DFT results

According to HSE06@PBE, a freestanding sheet of BiSb5Te9 (-1% uniaxial strain in its plane, at right angles to a shortest lattice vector) has a calculated band gap of 1.09 eV.
According to DFT (LDA), cubic MoNaS3 (space group Pm-3m) has a calculated band gap of 0.00 eV.
At the PBE+D3 level, rhombohedral HgSSeZn (space group R3m) (+2% uniaxial strain along [11-20]) shows a calculated band gap of 0.22 eV.
When ZnTe (P63mc) is measured, the band gap is 2.3 eV (nanostructure, micro-photoluminescence of single nanowires at room temperature). At the DFT-PBE level, hexagonal zinc telluride (space group P63mc) shows a calculated band gap of 1.35 eV.